Simulation summary

At the r2SCAN+rVV10 level, Cu4TiSe4 in I-42m shows a total magnetic moment per atom of 0.00 μB/atom.
According to DFT-PBE, B4 Co2 Fe2 Sc1 in P42mc has an average volume per atom of 9.3 Å³/atom.
According to r2SCAN+U, LiCrTiO4 in P4122 has a calculated smallest direct gap of 2.64 eV.
At the DFT-r2SCAN level, Ac2 Co1 Np1 O6 in P21/c (remark: the magnetic order is undecided) shows a max. atomic moment of 2.62 μB, a magnetisation μ_0M of 0.47 T and a FM stabilisation energy against the most favourable competing order of 0.0 meV per magnetic atom.
According to DFT-r2SCAN, O7 S2 Zn1 in P21 (gap: HSE06, wavelength: 589, thickness: 500) has a calculated Kane energy at the minimum direct band gap of 0.00 eV.
At the DFT-r2SCAN level, cubic perovskite SrSiO3 shows a G-modulus of 164 GPa and a Young's modulus E of 397 GPa.
At the DFT-r2SCAN level, ordered Mg0.5Zn0.5Co2 in F-43m shows a theoretical density of 7.10 g/cm³, a cohesive energy of the solid of 3.61 eV atom⁻¹ and a density of states at the Fermi level of 0.699 per eV per atom.
At the r2SCAN+U+rVV10 level, I8 Mn1 Mo2 in C2/m (remark: the magnetic order is undecided) shows a max. atomic moment of 4.49 μB, a magnetisation μ_0M of 0.00 T and a FM stabilisation energy against the most favourable competing order of -80 meV per magnetic atom.
According to DFT-r2SCAN, Al1 Ga1 Gd1 in P-6m2 has an average volume per atom of 21.8 Å³/atom.
At the HSEsol level, Cs2SnI2Cl2 in Fmm2 shows a ΔH_f of -1.47 eV atom⁻¹.
At the DFT-PBE level, Mg4PtAu in I4/mcm shows an average volume per atom of 20.1 Å³/atom.
According to DFT-r2SCAN, YScCu2Zn in P42/mnm has an average volume per atom of 18.4 Å³/atom.
At the DFT-r2SCAN level, Cu1 K1 S1 in P4/nmm shows an average volume per atom of 20.3 Å³/atom.
At the DFT-r2SCAN level, Cu2(AsO4)Cl in P21/m shows a mean binding energy of lithium atoms occupying interstitial voids of 3.46 eV atom⁻¹, a volume increase of the Li-filled structure relative to the unfilled host of -1.2 %, an average Li insertion potential vs. Li metal of 3.46 V, a decomposition energy after filling with lithium (negative if stable) of 28 meV/atom and a mean potential for lithium intercalation of 3.46 V.
At the DFT-r2SCAN level, C2 Cu1 N2 Tl1 in Immm shows a theoretical density of 4.31 g/cm³, an E_compound − E_competing phases of 311 meV/atom and a cohesive energy of the solid of 4.82 eV atom⁻¹.
At the DFT-r2SCAN level, Mn1 Nb1 Rh2 in Fm-3m shows a total magnetic moment per atom of 1.28 μB/atom.
At the r2SCAN+rVV10 level, Cu1 Mo1 Rb1 S4 in I-4 shows a ΔH_f of -0.85 eV atom⁻¹.
According to r2SCAN+U, Cl3 Cr1 Na1 in C2/c has a theoretical density of 2.66 g/cm³.
According to DFT-PBE, B2 Li12 Si3 in R-3m has a theoretical density of 1.37 g/cm³, an E_compound − E_competing phases of 85 meV/atom, a cohesive energy of the solid of 2.83 eV atom⁻¹ and a density of states at the Fermi level of 0.25 per eV per atom.
According to DFT-r2SCAN, Ca3 Cd4 Si2 in Cm has a theoretical density of 4.90 g/cm³, an E_compound − E_competing phases of 52 meV/atom, a cohesive energy of the solid of 2.57 eV atom⁻¹ and a density of states at the Fermi level of 0.32 per eV per atom.
According to DFT-r2SCAN, C2 Mg1 O6 Sn1 in R-3 has a theoretical density of 3.83 g/cm³, an E_compound − E_competing phases of 101 meV/atom and a cohesive energy of the solid of 5.49 eV atom⁻¹.
According to DFT-HSE06, Ba1 F4 Pd1 in I4/mcm has a calculated smallest direct gap of 3.80 eV.
Experiment gives O1 Sr1 (NaCl type, Fm-3m) a smallest direct gap of 5.79 eV (single crystal, 2 K, direct gap at X point). Experiment gives O1 Sr1 (rock salt, Fm-3m) a density of 5.009 g/cm³ (298 K, X-ray density). At the PBE0 level, O1 Sr1 in P63/mmc shows a calculated smallest direct gap of 5.58 eV and a theoretical density of 5.06 g/cm³.
According to DFT-PBE, La2Au2Pb in P4/mbm has a theoretical density of 10.54 g/cm³, a cohesive energy of the solid of 4.31 eV atom⁻¹ and a density of states at the Fermi level of 0.62 per eV per atom.
According to DFT-r2SCAN, YBiMn2O6 in Pmc21 has a total magnetic moment per atom of 0.00 μB/atom.
At the r2SCAN+U level, Li5Al3Mo2O10 in C2/m shows a theoretical density of 4.32 g/cm³ and an E_compound − E_competing phases of 43 meV/atom.
At the DFT-HSE06 level, Al1 Be2 Sc1 Te5 in P3m1 shows a calculated smallest direct gap of 1.34 eV.
In the lab, As3 Cd4 Cs1 (P4/mmm) shows a volume of 27.29 Å³/atom (200 K, diffraction). According to DFT-r2SCAN, As3 Cd4 Cs1 in R-3m has an average volume per atom of 28.3 Å³/atom.
According to DFT-r2SCAN, Er2 S5 Zr1 in Pnma (remark: 4f levels left out) has a calculated band gap E_g of 1.59 eV.
At the DFT-r2SCAN level, Gd2 H7 Rh11 in P4/mmm shows a max. atomic moment of 7.02 μB, a magnetisation μ_0M of 0.00 T, an absolute DOS spin polarization at E_F of 0.0 % and a FM stabilisation energy against the most favourable competing order of -1 meV per magnetic atom.
At the r2SCAN+U level, Ba2VWO6 in Fm-3m shows a max. atomic moment of 1.58 μB, a magnetisation μ_0M of 0.00 T and a FM stabilisation energy against the most favourable competing order of -24.9 meV per magnetic atom.
At the DFT-r2SCAN level, Sr2NiIrO6 in Fm-3m shows a total magnetic moment per atom of 0.00 μB/atom.